Computed values

compound, symmetry, case, theory, remark, calculated minimum direct energy gap [eV], experiment
orthorhombic In4PAs3, "Pmm2, no. 25", +3.6% (001) biaxial strain, LAK, -, 0.146, -
orthorhombic CdZn2Te3, "C2221, no. 20", -, r2SCAN, -, 1.508, -
beta-trisilicon tetranitride, -, -, PBE0@PBE, -, 6.745, "Si3N4 (c (cubic), Fd-3m): band gap = 4.8 eV"
CsO3Cl, Pnma, -, PBE0@PBE, -, 8.029, -
boron monophosphide (BP), -, 2D form, HSE06@PBE, -, 1.357, -
hexagonal MoSSe, "P63mc, no. 186", +1.6% (0001) biaxial strain, PBE0, -, 2.718, -
defect chalcopyrite cadmium indium selenide, "I-4, no. 82", -, HSE06@PBE, -, 1.674, "smallest direct gap = 1.49 eV (β, absorption edge)"
cubic perovskite sodium metaniobate, -, -, HSE06@PBE, -, 4.253, "NaNbO3 (Pbcm): smallest direct gap = 4.45 eV (295 K, spectroscopic ellipsometry)"
trigonal GeSi3O8, "P3m1, no. 156", -, HSE06@PBE, -, 6.759, -
monoclinic Cu2InGaO4, "P2/m, no. 10", -, r2SCANh, -, 1.779, -
orthorhombic AgInAsCl, "I212121, no. 24", -2% (001) biaxial strain, PW91, doubtful: the gap is so narrow that the bands may be crossed or inverted, 0.291, -
MgZn2O3, P63mc, -, BLYP, -, 1.538, "MgZn2O3 (alloy, P63mc): band gap = 3.99 eV (film, optical transmission)"
orthorhombic SnGeSi2O8, "Imm2, no. 44", -1% (010) biaxial strain, HSE06, -, 4.900, -
monoclinic InGaAl8As10, "Cm, no. 8", -, HSE06@PBE, -, 1.951, -
monoclinic PbSi3C2Ge2, "Pm, no. 6", -, GFN1-xTB (tight binding), -, 0.202, -
tetragonal dipotassium disilicate (K2Si2O5), "I41/a, no. 88", +1% (110) biaxial strain, PBEsol, -, 4.460, -
In2AlSb3, P3m1, +2% uniaxial strain along [11-20], LDA, doubtful: the gap is so narrow that the bands may be crossed or inverted, 0.141, -
ZrSi5N8, Pm, -, HSE06@PBE, -, 4.156, -
monoclinic SnSSe, "C2/m, no. 12", -, r2SCAN+rVV10, -, 1.246, -
trigonal Sc2InN3, "P-3m1, no. 164", -, GW (G0W0@PBE), -, 3.092, -
hexagonal LaYH6O6, "P-6, no. 174", "+2.4% biaxial strain in (0001), no Poisson relaxation", HSE06@PBE, -, 5.386, -
trigonal tellurium, -, +1% (0001) biaxial strain, PBE+D4, doubtful: the gap is so narrow that the bands may be crossed or inverted, 0.277, unstrained Te (P3121): band gap = 0.33 eV
scheelite-type sodium technetate(VII), -, -, LDA, -, 2.544, -
tetragonal double perovskite Sr2CdWO6, I4/m, -, PBE0@PBE, -, 5.625, -
NaInI2O6, Pc, -1.5% biaxial strain in the (001) plane, PBEsol, -, 0.981, -
stannite Cu2ZnSiTe4, "I-42m, no. 121", -, mBJ, -, 0.807, band gap = 1.47 eV (tetragonal)
trigonal AlCu2InO4, "P-3m1, no. 164", same cell size and shape as ScCu2InO4, HSE06, -, 3.052, -
monoclinic barium tellurite (BaTeO3), "P21/m, no. 11", -, r2SCANh, -, 3.653, "smallest direct gap = 3.8 eV (powder, diffuse reflectance)"
sinoite (disilicon dinitride oxide), -, pressurized to 16 GPa, SCAN, -, 6.870, -
tetragonal SrMg2N2, "P4mm, no. 99", -1% axial strain in the [100] direction, GW (G0W0@PBE), -, 2.144, -
trigonal MgCdSSe, "P3m1, no. 156", -, GW (G0W0@PBE), -, 2.325, -
BaPbHf2O6, Cm, -, GW (G0W0@PBE), "doubtful: the step to a band edge, which was taken from another method's bands, may not hold here", 4.843, -